DFT results

Task: estimate the B1WC result for PuBr3-type NdBr3.
Answer: magnetic moment per atom 0.75 μ_B/atom

Task: estimate the mBEEF result for rhombohedral InGa2BP4 (R3m, rhombohedral).
Answer: calculated energy gap 0.64 eV

Task: estimate the DFT-r2SCAN result for monoclinic NbP2 (C2/m, monoclinic) (+1% biaxial strain parallel to (001)).
Answer: volume per atom 16.3 A^3/atom

Q: What does r2SCAN-L give for Sc6O6SeS2 (P-31m)?
A: The electron effective mass m* is 0.83 mₑ.

Task: estimate the DFT-r2SCAN result for rhombohedral TiSn3S7Se (R3m, rhombohedral) (uniaxial strain ∥ [0001]: -1%).
Answer: E(ε) − E(0) 0.691 meV per atom and axial stress under uniaxial loading (tensile positive) -0.874 GPa

Q: What does DFT-PBEsol give for cubic MgCo6GaC2 (Fm-3m, cubic) ((111)-layered antiferromagnetic order)?
A: The largest local magnetic moment (spin contribution) is 0.000 μB and the relative energy (reference: run with ferromagnetic initial moments) is 1.55 meV per Co atom.

Q: What does DFT-r2SCAN give for BaPd2As2 (P4/mmm) (at 3 GPa)?
A: The electronic density of states near the Fermi level (within about 0.2 eV) is 0.342 states/eV per atom and the enthalpy relative to the I4/mmm phase is -10.13 meV per atom.

Task: estimate the DFT-PBEsol result for rhombohedral Ge5Si8C (R3m, rhombohedral) (-2% biaxial strain parallel to (0001)).
Answer: volume per atom 19.0 A^3/atom

Q: What does DFT-PBEsol give for orthorhombic BaSi2 (+1.5% biaxial strain parallel to (010))?
A: The volume per atom is 28.6 A^3/atom.
When unstrained BaSi2 (Pnma) is measured, the volume is 29.03 Å³/atom (diffraction).

Q: What does PET-OMat-S (machine-learned potential) give for Ge3ZnS3Se (R3m) (remark: doubtful: it relaxed to a cell whose proportions differ from the given one's by over 8%)?
A: The volume per atom is 22.2 A^3/atom.

Q: What does DFT-r2SCAN give for tetragonal BaSrFe2O6 (P4/mmm, tetragonal) (remark: doubtful)?
A: The spin polarisation in the vicinity of the Fermi level is 29.79 %.

Task: estimate the DFT-r2SCAN result for cubic Ca6NAsBi2 (Fm-3m, cubic).
Answer: volume per atom 27.9 A^3/atom

Task: estimate the MACE-MPA-0 (machine-learned potential) result for cubic ZrO2 (Fm-3m).
Answer: volume per atom 11.4 A^3/atom
In experiments on ZrO2 (Fm-3m), the volume is 10.99 Å³/atom (diffraction).

Q: What does MACE-MPA-0 (machine-learned potential) give for Ru2Pt7 (P-31m)?
A: The elastic stiffness constant C44 is 79.00 GPa, the Hill-averaged Poisson ratio is 0.345, the longitudinal acoustic velocity (polycrystalline average) is 4.597 km/s, the transverse wave speed cT in a polycrystalline solid is 2.238 km/s and the Debye temperature from elastic constants is 302.2 K.

Q: What does PBEsol+DMFT give for Mn2RuGa (P4/mmm)?
A: The maximum long-time d-shell magnetic moment in the paramagnetic phase is 3.253 μB and the max. instantaneous d moment is 3.482 μB.

Task: estimate the BLYP result for LaIrCoO6 (P312).
Answer: magnetic moment per atom 0.30 μ_B/atom